Simulation summary

crystal & symmetry & system & theory & remark & result & measured \\
\hline
aluminium monoxycarbide & P$\bar{4}$m2 & -2% biaxial strain in the (001) plane & LDA & - & energy relative to the unstrained cell 6.536 meV/atom; mean in-plane stress, positive in tension -4.740 GPa & - \\
La1 Mn1 Si1 & P4/nmm & on the lattice of LaMnGe & HSE06 & - & calculated band gap 0.00 eV & - \\
Au1 Sn1 & Fm$\bar{3}$m & - & PET-OMAD-S (machine-learned potential) & - & energy of formation -0.09 eV per atom & Au1 Sn1 (nickel arsenide structure, P63/mmc): formation enthalpy -31 kJ/mol, or -0.16 eV/atom \\
Ga1 Sc4 Zn3 & R$\bar{3}$m & - & PET-MAD-S 1.6 (machine-learned potential) & - & energy of formation -0.50 eV per atom & - \\
Br1 Cd1 Sb1 & P2$_{1}$/m & on the lattice of CdSbI & r2SCAN+D3(BJ) & - & lowest optical phonon at the zone centre (negative if imaginary) 17.08 cm⁻¹ & - \\
Ag1 Cu1 La4 Mg6 & Fmm2 & - & GGA-PBEsol & without LO-TO splitting & top optical phonon 262 cm⁻¹ & - \\
Pb2 S2 Se3 Zn3 & R3m & - & GGA-PBEsol & without LO-TO splitting & top optical phonon 307 cm⁻¹ & - \\
Sn1 Ti2 & I4/mmm & - & LDA & - & volume 17.2 Å³ per atom & Sn1 Ti2 (P63/mmc): volume 17.81 Å³/atom (diffraction) \\
Se3 Ta1 Te1 W1 & P3m1 & - & r2SCAN+rVV10 & - & energy of formation -0.59 eV per atom & - \\
Ca1 Mg1 Te2 & P4/mmm & - & HSE06 & doubtful: it includes the strain energy of another functional's geometry & energy of mixing from CaTe and MgTe in the Fm-3m structure 55.98 meV/atom & - \\
theta-MnN & I4/mmm & +3% uniaxial strain along [110] & WC & - & density of states within about 0.4 eV of the Fermi level 0.439 states/eV per atom; largest spin moment on one atom 3.103 μB & unstrained MnN (θ, tetragonally distorted rocksalt, I4/mmm): ordered moment 3.3 μB (for Mn, 298 K, neutron powder diffraction) \\
Cd2 Hg1 S2 Te1 & Imm2 & - & PET-OMAD-S (machine-learned potential) & - & lowest optical phonon at the zone centre (negative if imaginary) 20.77 cm⁻¹; mean lattice thermal conductivity at 300 K 0.885 W/(m K); mean lattice thermal conductivity at 300 K with a single isotope of each element 0.892 W/(m K) & - \\
HfZnGa2 & P4/mmm & - & MACE-MPA-0 (machine-learned potential) & - & lowest optical phonon at the zone centre (negative if imaginary) 105.6 cm⁻¹ & - \\
Al1 W1 & P4/mmm & - & LDA & - & volume 14.8 Å³ per atom & - \\
Mg3 Pb1 Se1 Te3 & Pmm2 & - & r²SCAN & - & calculated smallest direct gap 2.168 eV & - \\
Mg1 O2 Sr1 & P4/nmm & - & HSE06 & doubtful: two programs disagree under PBEsol & lattice constant c 7.514 Å & - \\